Computed values

We ran r2SCAN meta-GGA on Ag6Cu [R-3m] and found that its lattice constant a is 2.878 Å and its unit-cell parameter c is 48.36 Å.

When BaPt2As2 [I4/mmm] is calculated with r2SCAN meta-GGA, the lattice constant a is 4.716 Å and the unit-cell parameter c is 9.833 Å.

When YPd2Al [P63/mmc] is calculated with r2SCAN meta-GGA, the lattice constant a is 4.349 Å and the unit-cell parameter c is 9.140 Å. In the lab, it shows a = 4.339, c = 9.105 Å (single crystal, single-crystal X-ray diffraction).

We ran DFT (PBEsol) on I incorporated on the Te sublattice in Cu3NiTe4 [P-43m] (1 in every 16 substituted) and found that its lattice constant a is 5.648 Å, its mean distance between the dopant and its 4 nearest neighbours is 2.616 Å and its relative change in mean atomic volume is 0.756 %.

We ran DFT (PBEsol) on a (101)-oriented slab of TaAu (≈8-Å-thick layer, film plane {221} in the underlying cubic frame) and found that its lattice constant a is 2.869 Å, its lattice parameter b is 8.914 Å, its average nearest-neighbor distance ⟨d_NN⟩ is 2.770 Å and its geometric thickness (center to center of the outermost atoms) is 6.760 Å.

When Nb3WSe8 [Cm] is calculated with r2SCAN+D3(BJ), the lattice constant a is 12.93 Å, the lattice parameter b is 3.416 Å, the unit-cell parameter c is 11.86 Å, the theoretical density is 7.020 g cm⁻³, the average nearest-neighbor distance ⟨d_NN⟩ is 2.565 Å and the angle β between the conventional lattice vectors a and c is 98.85 deg.

When ordered Cd0.5Hg0.5Te [P3m1] is calculated with r2SCAN meta-GGA, the lattice constant a is 4.638 Å and the unit-cell parameter c is 15.20 Å.

We ran r2SCAN meta-GGA on Y2Pd4GaSn3 [P-4m2] and found that its lattice constant a is 4.383 Å and its unit-cell parameter c is 10.82 Å.

We ran r2SCAN meta-GGA on Ba4Ta2O9 [P63/m] and found that its lattice constant a is 6.095 Å and its unit-cell parameter c is 16.53 Å. In experiments on it, a = 6.189, c = 16.128 Å (diffraction).

We ran DFT (PBEsol) on Pd3PtGe2 [C2/c] and found that its lattice constant a is 7.598 Å, its lattice parameter b is 12.76 Å and its unit-cell parameter c is 5.377 Å.

We ran r2SCAN meta-GGA on Cd incorporated on the Nb sublattice (5-fold site) in gamma-Nb4N3 (1 in every 20 substituted) and found that its lattice constant a is 4.415 Å, its unit-cell parameter c is 8.618 Å, its mean distance between the dopant and its 5 nearest neighbours is 2.418 Å and its relative change in mean atomic volume is 0.893 %.

We ran r2SCAN meta-GGA on RbC2O2 [P-1] (remark: doubtful: two programs disagree under PBEsol) and found that its lattice constant a is 4.531 Å and its unit-cell parameter c is 6.298 Å.

When Sn substituting for Ge in TiNi3Ge2 [P63/mmc] (1 in 12) is calculated with r2SCAN meta-GGA, the lattice constant a is 4.023 Å, the unit-cell parameter c is 10.92 Å, the mean distance between the dopant and its 10 nearest neighbours is 2.664 Å and the relative change in mean atomic volume is 1.556 %.

When TaRuNiCu [Pmmm] is calculated with r2SCAN meta-GGA, the lattice constant a is 3.499 Å, the lattice parameter b is 3.791 Å and the unit-cell parameter c is 3.974 Å.

We ran DFT (PBEsol) on Nb2VPt [P42/mmc] and found that its lattice constant a is 5.042 Å and its unit-cell parameter c is 4.992 Å.

When La2ScIr4Sb3 [C222] is calculated with r2SCAN meta-GGA, the lattice constant a is 6.139 Å, the lattice parameter b is 6.140 Å and the unit-cell parameter c is 11.42 Å.